r²SCAN run on Sc2RuNi [P4/mmm] finished: unit-cell parameter a = 3.199 Å, length of lattice vector c = 6.231 Å, D_calc = 6.502 g cm⁻³, average nearest-neighbour interatomic distance = 2.745 Å
r²SCAN+rVV10 run on PtSSe [P3m1], +3% biaxial strain in the (0001) plane finished: unit-cell parameter a = 3.748 Å, length of lattice vector c = 19.61 Å, D_calc = 8.523 g cm⁻³, average nearest-neighbour interatomic distance = 2.475 Å, shortest bond length from Pt to its first coordination sphere = 2.439 Å, maximum first-shell Pt–neighbour separation r_max = 2.520 Å
r²SCAN run on tetragonal Y2SbO2 [#139] finished: unit-cell parameter a = 3.843 Å, length of lattice vector c = 13.29 Å, D_calc = 5.611 g cm⁻³, average nearest-neighbour interatomic distance = 2.477 Å
GGA-PBEsol run on tetragonal HfCuSiAs [#129] finished: unit-cell parameter a = 3.622 Å, length of lattice vector c = 9.503 Å, D_calc = 9.193 g cm⁻³, average nearest-neighbour interatomic distance = 2.571 Å [measured: a = 3.634, c = 9.601 Å]
r²SCAN run on SnC [P63mc], +1.6% uniaxial strain along [11-20] finished: unit-cell parameter a = 3.571 Å, length of lattice vector c = 11.65 Å, D_calc = 6.684 g cm⁻³, average nearest-neighbour interatomic distance = 2.187 Å, shortest bond length from Sn to its first coordination sphere = 2.186 Å, maximum first-shell Sn–neighbour separation r_max = 2.198 Å
GGA-PBEsol run on hexagonal Ni3Co [#194], +1.2% biaxial strain in the (0001) plane finished: unit-cell parameter a = 4.956 Å, length of lattice vector c = 3.971 Å, D_calc = 9.240 g cm⁻³, average nearest-neighbour interatomic distance = 2.444 Å, shortest bond length from Ni to its first coordination sphere = 2.444 Å, maximum first-shell Ni–neighbour separation r_max = 2.489 Å
HSE run on anti-La2O3-type Mg3N2, +1.5% biaxial strain in the (11-20) plane finished: unit-cell parameter a = 3.442 Å, length of lattice vector c = 5.729 Å, D_calc = 2.887 g cm⁻³, average nearest-neighbour interatomic distance = 2.122 Å, shortest bond length from Mg to its first coordination sphere = 2.051 Å, maximum first-shell Mg–neighbour separation r_max = 2.460 Å [measured: unstrained Mg3N2 (body-centred cubic, Ia-3): density = 2.71 g/cm³]
HSE run on monoclinic Pb2Sn2HgS5 [#8], +1% biaxial strain in the (001) plane finished: unit-cell parameter a = 7.434 Å, unit-cell edge length b = 4.249 Å, length of lattice vector c = 16.67 Å, D_calc = 6.390 g cm⁻³, average nearest-neighbour interatomic distance = 2.639 Å, shortest bond length from S to its first coordination sphere = 2.368 Å
HSE run on Ti2Pd2GaSb [Ama2], at 2.5 GPa finished: unit-cell parameter a = 8.483 Å, unit-cell edge length b = 8.506 Å, length of lattice vector c = 12.00 Å, D_calc = 7.673 g cm⁻³, average nearest-neighbour interatomic distance = 2.550 Å
r²SCAN run on trigonal RuCo2NiAl2 [#156], at 5 GPa finished: unit-cell parameter a = 4.029 Å, length of lattice vector c = 4.938 Å, D_calc = 7.933 g cm⁻³, average nearest-neighbour interatomic distance = 2.432 Å, shortest bond length from Al to its first coordination sphere = 2.453 Å, maximum first-shell Al–neighbour separation r_max = 2.820 Å
r²SCAN run on trigonal Al2Ga2N3As [#156], -3.6% uniaxial strain along [0001] finished: unit-cell parameter a = 3.364 Å, length of lattice vector c = 10.77 Å, D_calc = 4.883 g cm⁻³, average nearest-neighbour interatomic distance = 1.950 Å, shortest bond length from As to its first coordination sphere = 2.270 Å, maximum first-shell As–neighbour separation r_max = 2.388 Å
r²SCAN run on monoclinic La3Ru2Ge3 [#12], +2% biaxial strain in the (010) plane finished: unit-cell parameter a = 16.64 Å, unit-cell edge length b = 4.468 Å, length of lattice vector c = 5.359 Å, D_calc = 7.112 g cm⁻³, average nearest-neighbour interatomic distance = 2.728 Å, shortest bond length from Ge to its first coordination sphere = 2.398 Å
GGA-PBEsol run on tetragonal GdTe2 [#129] finished: unit-cell parameter a = 4.387 Å, length of lattice vector c = 8.849 Å, D_calc = 8.043 g cm⁻³, average nearest-neighbour interatomic distance = 3.150 Å, shortest bond length from Gd to its first coordination sphere = 3.173 Å, maximum first-shell Gd–neighbour separation r_max = 3.256 Å
GGA-PBEsol run on monoclinic K2Hg2STeSe [#8] (remark: doubtful) finished: unit-cell parameter a = 14.45 Å
HSE run on tetragonal Pb4SnSe3Te2 [#107], +2% biaxial strain in the (001) plane finished: unit-cell parameter a = 4.541 Å, length of lattice vector c = 31.39 Å, D_calc = 7.386 g cm⁻³, average nearest-neighbour interatomic distance = 3.006 Å, shortest bond length from Pb to its first coordination sphere = 2.955 Å, maximum first-shell Pb–neighbour separation r_max = 3.457 Å
r²SCAN run on monoclinic La3Y3P2As4 [#5], -1.5% uniaxial strain along [010] finished: unit-cell parameter a = 7.336 Å, unit-cell edge length b = 12.47 Å, length of lattice vector c = 7.334 Å, D_calc = 5.481 g cm⁻³, average nearest-neighbour interatomic distance = 2.933 Å, shortest bond length from As to its first coordination sphere = 2.929 Å
HSE run on Be2Zn2STe3 [Pmm2], at 1.5 GPa finished: unit-cell parameter a = 3.982 Å, unit-cell edge length b = 4.011 Å, length of lattice vector c = 11.36 Å, D_calc = 5.159 g cm⁻³, average nearest-neighbour interatomic distance = 2.411 Å, shortest bond length from Te to its first coordination sphere = 2.424 Å
GGA-PBEsol run on trigonal Co5Pd4Ni [#156] finished: unit-cell parameter a = 2.614 Å, length of lattice vector c = 20.78 Å, D_calc = 10.52 g cm⁻³, average nearest-neighbour interatomic distance = 2.504 Å
r²SCAN run on Ti5WCo4 [P4/mmm], at 5 GPa finished: unit-cell parameter a = 3.006 Å, length of lattice vector c = 14.60 Å, D_calc = 8.290 g cm⁻³, average nearest-neighbour interatomic distance = 2.561 Å, shortest bond length from Ti to its first coordination sphere = 2.521 Å, maximum first-shell Ti–neighbour separation r_max = 3.201 Å
GGA-PBEsol run on orthorhombic ZrTa2NiSi4 [#25], at 3 GPa finished: unit-cell parameter a = 3.763 Å, unit-cell edge length b = 6.536 Å, length of lattice vector c = 4.788 Å, D_calc = 8.802 g cm⁻³, average nearest-neighbour interatomic distance = 2.447 Å, average distance from the Zr site to its 10 nearest neighbors = 2.885 Å
r²SCAN run on tetragonal RhPdNi2Ge2 [#99] finished: unit-cell parameter a = 3.560 Å, length of lattice vector c = 6.240 Å, D_calc = 9.908 g cm⁻³, average nearest-neighbour interatomic distance = 2.392 Å, shortest bond length from Ge to its first coordination sphere = 2.366 Å, maximum first-shell Ge–neighbour separation r_max = 2.608 Å
GGA-PBEsol run on tetragonal ZrMnGe [#139], +0.75% uniaxial strain along [001] finished: unit-cell parameter a = 3.744 Å, length of lattice vector c = 13.65 Å, D_calc = 7.596 g cm⁻³, average nearest-neighbour interatomic distance = 2.570 Å, shortest bond length from Zr to its first coordination sphere = 2.728 Å, maximum first-shell Zr–neighbour separation r_max = 2.967 Å
r²SCAN run on ilmenite NiTiO3 [#148] finished: unit-cell parameter a = 5.030 Å, length of lattice vector c = 13.73 Å, D_calc = 5.119 g cm⁻³, average nearest-neighbour interatomic distance = 1.906 Å, shortest bond length from O to its first coordination sphere = 1.874 Å, maximum first-shell O–neighbour separation r_max = 2.098 Å [measured: a = 5.044, c = 13.819 Å (ilmenite), density = 5.08 g/cm³]
HSE06+D3 run on orthorhombic C2N2 [#61], at 2 GPa finished: unit-cell parameter a = 5.768 Å, unit-cell edge length b = 6.805 Å, length of lattice vector c = 5.921 Å, D_calc = 1.487 g cm⁻³, average nearest-neighbour interatomic distance = 1.152 Å, shortest bond length from N to its first coordination sphere = 1.152 Å